Calculated properties

PET-MAD-S 1.6 (machine-learned potential) run on monoclinic Mo6TaTi2 [C2/m] finished: G_Hill = 78.06 GPa, Hill Young's modulus E_H = 203.0 GPa, ν_H = 0.300, polycrystalline longitudinal sound velocity = 5.281 km s⁻¹, v_t (polycrystal) = 2.822 km s⁻¹, θ_D from the mean sound velocity = 372.1 K
PET-OMat-S+D3(BJ) (machine-learned potential) run on orthorhombic Cu2CaSiSe4 [I222] finished: G_Hill = 20.64 GPa, Hill Young's modulus E_H = 54.31 GPa, highest phonon frequency at q = 0 for the cell used in the calculation = 411.5 1/cm, ν_H = 0.316, polycrystalline longitudinal sound velocity = 3.873 km s⁻¹, v_t (polycrystal) = 2.009 km s⁻¹
MACE-MPA-0 (machine-learned potential) run on Sr3MgIn2 [P2/m] finished: G_Hill = 17.95 GPa, Hill Young's modulus E_H = 43.62 GPa, ν_H = 0.215, polycrystalline longitudinal sound velocity = 3.463 km s⁻¹, v_t (polycrystal) = 2.087 km s⁻¹, θ_D from the mean sound velocity = 210.7 K
HSE06 run on triclinic AlAgSiTe3Se [P1] finished: G_Hill = 17.95 GPa, Hill Young's modulus E_H = 44.68 GPa, E_mix (ref. AgAlSiTe4 and AgAlSiSe4, both I-4) = 9.186 meV atom⁻¹, ν_H = 0.244, polycrystalline longitudinal sound velocity = 3.253 km s⁻¹, v_t (polycrystal) = 1.892 km s⁻¹
EAM (force field) run on orthorhombic Pt3Mg [Cmmm] (remark: doubtful: it relaxed to a cell whose proportions differ from the given one's by over 8%) finished: G_Hill = 46.24 GPa, Hill Young's modulus E_H = 128.7 GPa, ν_H = 0.392
PET-OMat-S (machine-learned potential) run on orthorhombic MoTiGe [Pnma] finished: G_Hill = 91.44 GPa, Hill Young's modulus E_H = 232.9 GPa, highest phonon frequency at q = 0 for the cell used in the calculation = 326.2 1/cm, ν_H = 0.273, polycrystalline longitudinal sound velocity = 6.253 km s⁻¹, v_t (polycrystal) = 3.492 km s⁻¹
SevenNet-l3i5 (machine-learned potential) run on triclinic Mo6Nb2Ti [P-1] finished: G_Hill = 40.44 GPa, Hill Young's modulus E_H = 114.3 GPa, ν_H = 0.413, polycrystalline longitudinal sound velocity = 5.452 km s⁻¹, v_t (polycrystal) = 2.101 km s⁻¹, θ_D from the mean sound velocity = 279.8 K
SevenNet-l3i5 (machine-learned potential) run on cubic AlNiRuMg [F-43m] finished: G_Hill = 42.60 GPa, Hill Young's modulus E_H = 116.6 GPa, elastic tensor component C11 = 188.0 GPa, elastic tensor component C12 = 128.2 GPa, elastic tensor component C44 = 54.04 GPa, ν_H = 0.369
PBEsol run on Cs2PdH6 [Fm-3m] finished: G_Hill = 5.55 GPa, Hill Young's modulus E_H = 14.66 GPa, elastic tensor component C11 = 20.86 GPa, elastic tensor component C12 = 9.91 GPa, elastic tensor component C44 = 5.61 GPa, ν_H = 0.320
PET-OMAD-S (machine-learned potential) run on monoclinic Zn5MgS2Se4 [Cm] finished: G_Hill = 26.15 GPa, Hill Young's modulus E_H = 68.94 GPa, ν_H = 0.318, polycrystalline longitudinal sound velocity = 4.606 km s⁻¹, v_t (polycrystal) = 2.377 km s⁻¹, θ_D from the mean sound velocity = 283.4 K
PET-MAD-S 1.6 (machine-learned potential) run on tetragonal Ag4LaMg5 [P4/mmm] finished: G_Hill = 26.27 GPa, Hill Young's modulus E_H = 67.59 GPa, elastic tensor component C11 = 64.70 GPa, elastic tensor component C12 = 46.10 GPa, elastic tensor component C13 = 44.73 GPa, elastic tensor component C33 = 75.83 GPa
MACE-MPA-0 (machine-learned potential) run on tetragonal Al5PdCo4 [P4/mmm] finished: G_Hill = 92.00 GPa, Hill Young's modulus E_H = 236.3 GPa, elastic tensor component C11 = 282.5 GPa, elastic tensor component C12 = 127.6 GPa, elastic tensor component C13 = 144.4 GPa, elastic tensor component C33 = 246.7 GPa
Stillinger-Weber (force field) run on monoclinic Hg2Cd3Zn5Se2Te8 [Pm] finished: G_Hill = 20.82 GPa, Hill Young's modulus E_H = 54.97 GPa, highest phonon frequency at q = 0 for the cell used in the calculation = 291.5 1/cm, E_mix (ref. Cd4HgSeTe4 and Zn4HgSeTe4, both R3m) = 1.937 meV atom⁻¹, ν_H = 0.321, polycrystalline longitudinal sound velocity = 3.547 km s⁻¹
PBEsol run on Sr2La2O5 [Cmce] finished: G_Hill = 47.67 GPa, Hill Young's modulus E_H = 125.0 GPa, ν_H = 0.312, polycrystalline longitudinal sound velocity = 5.243 km s⁻¹, v_t (polycrystal) = 2.743 km s⁻¹
MACE-MPA-0 (machine-learned potential) run on monoclinic Cu3Co3Ni5 [Cm] finished: G_Hill = 87.72 GPa, Hill Young's modulus E_H = 227.3 GPa, highest phonon frequency at q = 0 for the cell used in the calculation = 249.7 1/cm, E_mix (ref. Ni5Cu6 and Ni5Co6, both C2/m) = 55.73 meV atom⁻¹, ν_H = 0.295, polycrystalline longitudinal sound velocity = 5.833 km s⁻¹
SevenNet-l3i5 (machine-learned potential) run on rhombohedral In3GaCo3 [R-3m] finished: G_Hill = 34.80 GPa, Hill Young's modulus E_H = 95.09 GPa, elastic tensor component C11 = 173.2 GPa, elastic tensor component C12 = 90.33 GPa, elastic tensor component C13 = 95.75 GPa, elastic tensor component C33 = 157.2 GPa
rVV10 run on Na3TeH [Pm-3m] finished: G_Hill = 18.42 GPa, Hill Young's modulus E_H = 44.52 GPa, elastic tensor component C11 = 48.28 GPa, elastic tensor component C12 = 14.02 GPa, elastic tensor component C44 = 19.34 GPa, ν_H = 0.208
PET-OMat-S (machine-learned potential) run on Ir2Co3 [I4/mmm] finished: G_Hill = 135.6 GPa, Hill Young's modulus E_H = 338.2 GPa, elastic tensor component C11 = 429.2 GPa, elastic tensor component C12 = 100.3 GPa, elastic tensor component C13 = 167.1 GPa, elastic tensor component C33 = 292.2 GPa
SevenNet-l3i5 (machine-learned potential) run on monoclinic In2CuPd8 [C2/m] finished: G_Hill = 29.69 GPa, Hill Young's modulus E_H = 82.74 GPa, ν_H = 0.394, polycrystalline longitudinal sound velocity = 3.973 km s⁻¹, v_t (polycrystal) = 1.665 km s⁻¹, θ_D from the mean sound velocity = 221.9 K
PET-OMat-S (machine-learned potential) run on monoclinic Sr2N2Cl [C2/c] finished: G_Hill = 21.16 GPa, Hill Young's modulus E_H = 53.94 GPa, ν_H = 0.275, polycrystalline longitudinal sound velocity = 4.195 km s⁻¹, v_t (polycrystal) = 2.339 km s⁻¹, θ_D from the mean sound velocity = 283.3 K
PET-OMAD-S (machine-learned potential) run on monoclinic Zn2Hg3Se2Te3 [Cm] finished: G_Hill = 16.49 GPa, Hill Young's modulus E_H = 44.24 GPa, ν_H = 0.341, polycrystalline longitudinal sound velocity = 3.075 km s⁻¹, v_t (polycrystal) = 1.509 km s⁻¹, θ_D from the mean sound velocity = 163.8 K
PET-OMAD-S (machine-learned potential) run on monoclinic Tl3AsSeS2 [Cm] finished: G_Hill = 9.65 GPa, Hill Young's modulus E_H = 25.65 GPa, highest phonon frequency at q = 0 for the cell used in the calculation = 342.2 1/cm, ν_H = 0.329, polycrystalline longitudinal sound velocity = 2.253 km s⁻¹, v_t (polycrystal) = 1.138 km s⁻¹
MACE-MPA-0 (machine-learned potential) run on monoclinic InZnZr4 [C2/m] finished: G_Hill = 39.25 GPa, Hill Young's modulus E_H = 104.7 GPa, ν_H = 0.334, polycrystalline longitudinal sound velocity = 4.739 km s⁻¹, v_t (polycrystal) = 2.367 km s⁻¹, θ_D from the mean sound velocity = 284.2 K
rev-vdW-DF2 run on monoclinic NiC2N2S2 [C2/m] finished: G_Hill = 13.12 GPa, Hill Young's modulus E_H = 34.17 GPa, max. atomic spin moment m_s = 1.282 μB, ν_H = 0.302 [experiment: ordered moment 1.75 μB (for Ni, 1.5 K, neutron powder diffraction)]